Computed values

Cd2 Mn1 Te3 [Cm, monoclinic], +3% uniaxial strain along [010], other dimensions held by DFT (LDA) (remark: doubtful) -> directionally averaged hole effective mass (harmonic mean) 0.620 mₑ
WTaAl10 [P312] by EAM (force field) -> Hill shear modulus 18.96 GPa, polycrystalline Young's modulus (Hill) 52.15 GPa, C11 109.6 GPa, C12 70.93 GPa, C13 41.20 GPa, C33 106.4 GPa
I2 Se16 Ta3 V1 [F222, orthorhombic] by DFT (PBEsol) -> volume per atom 25.5 Å^3/atom
Hg1 O4 S1 [F-43m, cubic] by PBE+D3(BJ) (remark: doubtful) -> directionally averaged hole effective mass (harmonic mean) 7.025 mₑ
gamma-Co2SiO4, +1% biaxial strain in the (001) plane, other dimensions held by DFT (PBE) -> magnetization M 0.86 μB/atom
anatase TiO2 [I41/amd, tetragonal] by DFT (PBEsol) -> electron effective mass m* 0.57 mₑ [lab value: electron mass = 1 m_e (anatase, approximate)]
lonsdaleite-type Sn by PBEsol+SOC -> density of electronic states g(E) within roughly 0.2 eV on either side of the Fermi level 0.071 states/eV per atom
MoNiGe4 [R-3m] by DFT (r2SCAN) -> density of electronic states g(E) within roughly 0.2 eV on either side of the Fermi level 0.390 states/eV per atom
Al1 As2 Ga1 In2 P2 [Pmm2, orthorhombic], +4.5% shear strain between [100] and [010] by PBE+D3(BJ) -> directionally averaged hole effective mass (harmonic mean) 0.165 mₑ
cubic Li2S by DFT (PBE) -> volume per atom 15.5 Å^3/atom [lab value: volume = 15.62 Å³/atom (diffraction)]
rutile SnO2 by DFT (PBE) -> bulk modulus B 173 GPa [lab value: bulk modulus = 212.3 GPa (adiabatic)]
Si3 Sn5 [P3m1, trigonal] by PW91 -> density of electronic states g(E) within roughly 0.2 eV on either side of the Fermi level 0.133 states/eV per atom
O6 Pb2 Sn1 Ti1 [P4mm, tetragonal] by DFT (PBE) -> calculated direct gap E_g,dir 2.064 eV
Br2 Cd1 F2 K2 [P4/mmm, tetragonal] by DFT (LDA) -> directionally averaged hole effective mass (harmonic mean) 0.752 mₑ
Al1 As5 Ga4 [I-4m2, tetragonal] by GFN1-xTB (tight binding) (remark: without LO-TO splitting) -> highest phonon wavenumber at q = 0 (without LO–TO splitting) 337 cm⁻¹
As1 Ga1, +4.5% shear strain between [110] and [001] by DFT (LDA) -> E(ε) − E(0) 8.030 meV/atom, σ_shear 2.538 GPa